PBE predicts that Bi4Si3O12 (space group No. 220) has an atomic volume of 15 Å3/atom. Experiment gives it a volume of 14.28 Å³/atom (diffraction).
rVV10 gives Ba3P3O10Cl (space group No. 29) an E_form of -2.8 eV per atom.
AM05 gives SmPd2Al3 (space group P6/mmm) an atomic volume of 18 Å3/atom. In the lab, it shows a volume of 17.76 Å³/atom (diffraction).
optB86b-vdW gives SrGeO3 (space group No. 221) a bulk modulus B_0 of 174 GPa. Measurements on it find a bulk modulus of 194 GPa (powder X-ray diffraction in a diamond anvil cell).
r2SCAN+U gives NdFeO3 perovskite a unit-cell parameter a of 5.620 Å, a cell length b of 7.786 Å and a unit-cell parameter c of 5.458 Å. Experimentally, it has a = 5.578, b = 7.764, c = 5.455 Å (295 K, powder XRD, on the paper's own axes).
HSE06 predicts that CaB6 (space group No. 221) has an elastic constant C33 of 458 GPa, an elastic constant C44 of 44.7 GPa and an elastic constant C66 of 44.7 GPa.
HSE06 gives cubic ZnS an E_form of -1.0 eV per atom. In experiments on it, the formation enthalpy is -206 kJ/mol (sphalerite, 298 K).
r2SCAN+rVV10 gives Cs3Sb2I9 (space group P-3m1) a binding energy per atom relative to free atoms of 2.53 eV per atom.
optB86b-vdW predicts that double perovskite Ca3WO6 has an atomic volume of 13 Å3/atom. When Ca3WO6 (P21/c) is measured, the volume is 12.91 Å³/atom (diffraction).
LDA predicts that orthorhombic YF3 (space group No. 62) has an E_form of -4.4 eV per atom. Experimentally, it has a formation enthalpy of -1718.8 kJ/mol (298 K).
optB88-vdW gives Zn2GeO4 (space group R-3) a unit-cell parameter a of 14.370 Å and a unit-cell parameter c of 9.611 Å. Experimentally, it has a = 14.22, c = 9.48 Å.
rev-vdW-DF2 predicts that NaB3O5 (space group No. 14) has an atomic volume of 11 Å3/atom. Experimentally, it has a volume of 11.12 Å³/atom (diffraction).
HSE06+D3 gives Y5Pb3 (space group No. 193) a unit-cell parameter a of 8.876 Å and a unit-cell parameter c of 6.494 Å.
LDA gives spinel LiTi2O4 (space group Fd-3m) an E_form of -3.2 eV per atom.
r2SCAN+D3 gives EuMg2Sb2 (space group No. 164) a unit-cell parameter a of 4.672 Å and a unit-cell parameter c of 7.641 Å. In the lab, it shows a = 4.695, c = 7.724 Å (X-ray diffraction).
r2SCAN+D3 gives perovskite KNiF3 (space group No. 221) a spin moment of nickel of 1.68 μ_B. Experimentally, it has an ordered moment of 1.9 μB (perovskite, for Ni, neutron diffraction).